With PET-MAD-S 1.6 (machine-learned potential), we obtain for α-BiB₃O₆ (remark: doubtful: it relaxed to a cell whose proportions differ from the given one's by over 8%; without LO-TO splitting) a highest zone-center phonon frequency of 1436 cm-1. Experimentally, it has a highest zone-centre phonon of 1484 cm⁻¹ (single crystal, 300 K, polarized infrared reflectivity).
With DFT (PBEsol), we obtain for TiHfSi (P63/mmc) (remark: without LO-TO splitting) a highest zone-center phonon frequency of 350 cm-1.
Calculations on γ-TiAl (P4/mmm, no. 123) with DFT (r2SCAN) (remark: without LO-TO splitting) yield a highest zone-center phonon frequency of 316 cm-1.
Calculations on LiFe₆SnGe₃ (R3m, no. 160) with SevenNet-l3i5 (machine-learned potential) (remark: without LO-TO splitting) yield a highest zone-center phonon frequency of 441 cm-1.
With MACE-MPA-0+D3(BJ) (machine-learned potential), we obtain for YScAl₂O₆ (I-42m, no. 121) (remark: without LO-TO splitting) a highest zone-center phonon frequency of 816 cm-1.
Calculations on Sr₂ZrNbO₆ (P4/mmm, no. 123) with SevenNet-l3i5 (machine-learned potential) (remark: without LO-TO splitting) yield a highest zone-center phonon frequency of 736 cm-1.
With DFT (PBE), we obtain for AlCu (P6₃/mmc, no. 194) (remark: doubtful; without LO-TO splitting) a highest zone-center phonon frequency of 270 cm-1.
With PET-OMAD-S (machine-learned potential), we obtain for TaVN₂ (Pmm2, no. 25) (remark: without LO-TO splitting) a highest zone-center phonon frequency of 626 cm-1.
With MACE-MPA-0 (machine-learned potential), we obtain for MnFeB₂ (Pmc2₁, no. 26) (remark: without LO-TO splitting) a highest zone-center phonon frequency of 658 cm-1.
Calculations on Cd₅Hg₃S₄Se₄ (R3m, no. 160) with PET-OMat-S (machine-learned potential) (remark: without LO-TO splitting) yield a highest zone-center phonon frequency of 270 cm-1.
With DFT (PBE), we obtain for 4H-SiC (P63mc) (-1.5% biaxial strain in the (0001) plane) (remark: without LO-TO splitting) a highest zone-center phonon frequency of 910 cm-1. As measured, unstrained SiC (3-layer polytype, F-43m) has a highest zone-centre phonon of 795 cm⁻¹ (Raman).
Calculations on Sr₂HfSnO₆ (Fm-3m, no. 225) with PET-OMat-S (machine-learned potential) (remark: without LO-TO splitting) yield a highest zone-center phonon frequency of 813 cm-1.
With PET-OMat-S (machine-learned potential), we obtain for ScInN2 (R-3m) (+3% biaxial strain in the (11-20) plane) (remark: without LO-TO splitting) a highest zone-center phonon frequency of 529 cm-1.
Calculations on Mg₂PBr (R3m, no. 160) with PBE+D3(BJ) (remark: without LO-TO splitting) yield a highest zone-center phonon frequency of 409 cm-1.
Calculations on L10 NiMn (P4/mmm) with DFT (PBE) (remark: without LO-TO splitting) yield a highest zone-center phonon frequency of 247 cm-1.
With SevenNet-l3i5 (machine-learned potential), we obtain for Ti₂NbN₃ (P-3m1, no. 164) (remark: without LO-TO splitting) a highest zone-center phonon frequency of 585 cm-1.